DFT results

Compound & Symmetry & Method & Cell volume per atom [Å³ per atom] & observed \\
\hline
PtZnGa & F-43m & PBE & 18 & - \\
chalcopyrite-type CuPN2 & - & r2SCAN+rVV10 & 10 & - \\
TaPtGa & F-43m & HSE06 & 18 & - \\
YPd5Be2 & I4/mmm, No. 139 & r2SCAN & 14 & - \\
Li2MgSi & P6_3mc, No. 186 & r2SCAN & 17 & - \\
antiperovskite Sr3PbN & - & r2SCAN & 29 & - \\
RbPSe2 & Imm2 & HSE06 & 44 & - \\
CsYHgSe3 & Cmcm, No. 63 & r2SCAN+rVV10 & 31 & volume 30.65 Å³/atom (153 K, diffraction) \\
LiPd2Ga2 & P-3m1, No. 164 & PBE & 16 & - \\
Sr4IrPt3 & P-3m1 & r2SCAN+rVV10 & 27 & - \\
NaCa3N & P6_3/mmc, No. 194 & r2SCAN+rVV10 & 30 & - \\
Hg3AsBr3 & P-3m1, No. 164 & HSE06+D3 & 29 & - \\